1. GaGe$_{2}$SbTe$_{5}$ in P3m1, biaxially strained by +3% in the (0001) plane: rev-vdW-DF2 energy relative to the unstrained structure 9.201 meV per atom, average in-plane normal stress (+ tensile, − compressive) 1.728 GPa
2. Co$_{2}$RuSi$_{6}$ in P-3m1, biaxially strained by +2% in the (11-20) plane: DFT-r2SCAN electronic DOS in a window of about ±0.2 eV centered on the Fermi energy 0.340 states/eV per atom, average in-plane normal stress (+ tensile, − compressive) 5.167 GPa
3. Mo$_{2}$PtTe$_{8}$Ti in Pmm2: rVV10 density 7.457 g cm⁻³, mean NN distance 2.771 Å, unit-cell edge length a 3.669 Å, cell parameter along the b axis 13.64 Å, cell length c 6.477 Å, average nearest-neighbor distance at the 6-coordinate Pt site 2.811 Å
4. BaO$_{2}$Sn in P4mm: rVV10 (remark: without LO-TO splitting) highest phonon wavenumber at q = 0 (without LO–TO splitting) 315 cm^-1
5. As$_{2}$GeZn in R3m: DFT (LDA) electronic DOS in a window of about ±0.2 eV centered on the Fermi energy 0.154 states/eV per atom, mean Fermi speed 5.075 10⁵ m/s, total energy with respect to the I-42d structure 58.24 meV per atom
6. Cl$_{2}$Pb in Fm-3m: DFT-r2SCAN computed band gap 3.84 eV [experiment: Cl2Pb (orthorhombic, Pnma): band gap = 4.86 eV (5 K, from n=1 and n=2 excitons, assumed hydrogenic, exciton series)]
7. Fe$_{2}$Mn in P-3m1: PET-OMat-S (machine-learned potential) (remark: not the ground state) arithmetic mean of the Voigt and Reuss shear moduli 56.24 GPa, aggregate Young's modulus Y (VRH) 131.9 GPa, elastic modulus C$_{11}$ 195.9 GPa, elastic modulus C$_{12}$ 29.93 GPa, elastic modulus C$_{13}$ -20.44 GPa, elastic modulus C$_{33}$ 235.5 GPa
8. L1₂-ordered AgPt$_{3}$, -4.5% [001] uniaxial strain: PET-OMat-S (machine-learned potential) energy relative to the unstrained structure 8.810 meV per atom, applied uniaxial stress (σ > 0 for tension) -3.672 GPa
9. Cd2WMoO8 in P2, -1.2% uniaxial strain along [001]: DFT-PBEsol volume 12.4 Å^3/atom
10. InGaSSe in P-6m2: PBE+D3(BJ) computed minimum vertical band gap 0.602 eV
11. AuPdSn$_{2}$ in P-3m1, +1% [0001] uniaxial strain: DFT-PBE electronic DOS in a window of about ±0.2 eV centered on the Fermi energy 0.355 states/eV per atom, mean Fermi speed 9.493 10⁵ m/s, energy relative to the unstrained structure 0.405 meV per atom, applied uniaxial stress (σ > 0 for tension) 0.901 GPa
12. FeB-type NiY, applied [010]–[001] shear of +3.38%: DFT-PBEsol electronic DOS in a window of about ±0.2 eV centered on the Fermi energy 0.760 states/eV per atom
13. Fe$_{2}$Th in Fd-3m, at p = 3 GPa: r2SCAN+rVV10 magnetic moment 1.21 μB per atom
14. trigonal Te in P3121, -0.75% biaxial strain in the (11-20) plane: DFT (LDA) lowest optical phonon frequency at Γ (imaginary shown as negative) 79.16 cm^-1
15. S$_{2}$W, 2D slab, strained -2% along both in-plane axes: DFT-PBEsol (remark: without LO-TO splitting) highest phonon wavenumber at q = 0 (without LO–TO splitting) 451 cm^-1
16. MoSTe$_{3}$Zr in P3m1: rev-vdW-DF2 formation energy -0.70 eV/atom
17. ILaO in P4/nmm: PBE+D3(BJ) volume 25.7 Å^3/atom [experiment: volume = 26.12 Å³/atom (diffraction)]
18. B1 NSc, +0.5% [001] uniaxial strain: PET-MAD-S 1.6 (machine-learned potential) (remark: without LO-TO splitting) highest phonon wavenumber at q = 0 (without LO–TO splitting) 368 cm^-1 [experiment: NSc (Fm-3m): highest zone-centre phonon = 340.7 cm⁻¹ (film, spectroscopic ellipsometry)]
19. AgLiS$_{6}$Ta$_{2}$ in Cmmm: DFT-r2SCAN electronic DOS in a window of about ±0.2 eV centered on the Fermi energy 0.166 states/eV per atom
20. Cr$_{2}$ErGa$_{3}$ in Cmcm: DFT-PBE volume 17.1 Å^3/atom
21. As$_{2}$CoLi$_{3}$O$_{8}$ in P2$_{1}$/c: PBE+U formation energy -1.90 eV/atom
22. VSnSe4, sheet, -2% uniaxial strain in its plane, at right angles to a shortest lattice vector: DFT-PBE electronic DOS in a window of about ±0.2 eV centered on the Fermi energy 0.485 states/eV per atom
23. ordered Cd$_{0.5}$Zn$_{0.5}$O in P3m1, biaxially strained by +2.25% in the (0001) plane: DFT-PBE strain perpendicular to the (0001) plane -2.171 %
24. hexagonal CdTe in P6$_{3}$mc, +1% strain along [1-100], no Poisson relaxation: DFT (LDA) computed band gap 0.66 eV [experiment: CdTe (P63mc): band gap = 1.47 eV (film, UV-Vis absorption)]
25. ordered Ga$_{0.75}$Al$_{0.25}$As$_{0.25}$P$_{0.5}$Sb$_{0.25}$ in Aem2: GFN1-xTB (tight binding) E − E(Pmm2 ordering) -0.738 meV per atom
26. O$_{6}$Pb$_{2}$SnTi in P4mm, -2% [110] uniaxial strain: rVV10 mean ε$_{trans}$ 1.225 %
27. CuGaO$_{2}$ in P3m1: WC magnetic moment 0.04 μB per atom
28. Na$_{2}$Pt in P6$_{3}$/mmc: DFT-PBEsol volume 20.6 Å^3/atom
29. orthorhombic perovskite HfO$_{3}$Sr in Pnma: HSE06@PBE computed band gap 6.01 eV [experiment: HfO3Sr (Pnma): band gap = 6.1 eV (film, spectroscopic ellipsometry)]
30. La4HfTi3O14 in R-3m: DFT-PBE computed band gap 2.94 eV
31. Ge7Sn in P3m1: DFT-PBEsol formation energy 0.04 eV/atom
32. BiSbSe$_{3}$ in R3m: PBE+D3(BJ) lowest optical phonon frequency at Γ (imaginary shown as negative) 48.04 cm^-1